| formula | space group | case | method | remark | volume [Å³ per atom] | expt. |
|---|---|---|---|---|---|---|
| La3P2Se | No. 12 | - | HSEsol+SOC | - | 27.0 | - |
| Sc3Ir2Tl | P4/mmm | - | PET-OMat-S (machine-learned potential) | - | 19.1 | - |
| Ga3Al3P2Sb4 | No. 156 | - | DFT (LDA) | - | 25.5 | - |
| VCr | No. 221 | - | DFT (LDA) | - | 11.6 | - |
| CaZrIr2 | No. 123 | biaxially strained by -3% in the (001) plane | DFT-PBEsol | - | 17.8 | - |
| Sc5YN6 | No. 10 | - | r2SCAN0 | - | 11.8 | - |
| Ta8Al | I4/mmm | -1% biaxial strain in the (001) plane | hybrid DFT (HSE06) | - | 17.7 | - |
| Fr2CdH4 | No. 139 | - | r2SCAN+SOC | - | 21.4 | - |
| Cs2HgPbCl6 | No. 225 | - | hybrid DFT (HSE06) | - | 33.5 | - |
| KBiTi2O6 | No. 25 | - | SevenNet-l3i5 (machine-learned potential) | - | 13.9 | - |
| HfTiNb2Ge2 | I4mm | - | PET-MAD-S 1.6 (machine-learned potential) | - | 17.7 | - |
| Na2CO3 | No. 193 | - | PET-MAD-S 1.6 (machine-learned potential) | - | 10.7 | Na2CO3 (C2/m): volume 11.39 Å³/atom (110 K, diffraction) |
| AgHg2InTeSe3 | Cm | - | DFT-PBEsol | - | 29.4 | - |
| LaSF | R-3m | - | DFT-PBEsol | - | 22.6 | LaSF (P4/nmm): volume 18.96 Å³/atom (diffraction) |
| ordered MgS0.8Te0.2 | No. 119 | - | DFT (r2SCAN) | - | 24.6 | - |
| ordered Zr0.5Ti0.5O2 | No. 5 | biaxially strained by +1.5% in the (001) plane | rigid-ion Morse (force field) | doubtful | 13.1 | - |
| Li2SnN2 | P-3m1 | - | DFT-PBEsol | - | 10.0 | - |
| ordered Mg0.5Zn0.5O | No. 129 | +1.5% uniaxial deformation along [100] | rigid-ion Morse (force field) | - | 9.4 | - |
| SiC2N4 | No. 224 | under an applied pressure of 3 GPa | r2SCAN+D4 | - | 20.3 | - |
| CuAu | No. 191 | - | r2SCAN+D3(BJ)-ATM | - | 16.3 | CuAu (P4/mmm): volume 14.39 Å³/atom (diffraction) |
| Mo6SnPt | No. 200 | - | optB88-vdW | - | 16.3 | - |
| Li2MgHfSe4 | No. 10 | - | PET-OMAD-S+D3(BJ) (machine-learned potential) | - | 18.8 | - |
| Ba4B2O6BrCl | No. 156 | - | MACE-MPA-0 (machine-learned potential) | - | 21.3 | - |
| GaInAsSb | No. 156 | biaxially strained by +0.75% in the (11-20) plane | PET-MAD-S 1.6 (machine-learned potential) | - | 29.0 | - |
| CaAuAgSi2 | No. 22 | - | DFT-PBEsol | - | 18.5 | - |
| SrCuO6I | No. 149 | -0.75% uniaxial deformation along [1-100] | r2SCAN+D4 | - | 13.5 | - |
| CaCu2SiS4 | No. 121 | +1.6% uniaxial deformation along [100] | DFT (r2SCAN) | - | 19.6 | - |
| MgHfSb | No. 129 | - | DFT (r2SCAN) | - | 22.7 | - |
| ZnVO3 | No. 63 | - | DFT (LDA) | - | 13.5 | - |
| CuSnAsSb | No. 160 | - | SevenNet-l3i5 (machine-learned potential) | - | 27.2 | - |
| Si3Ge7 | R3m | -1% biaxial strain in the (0001) plane | r2SCAN+SOC | - | 21.6 | - |
| NiAgTe | No. 129 | - | MACE-MPA-0 (machine-learned potential) | - | 19.3 | - |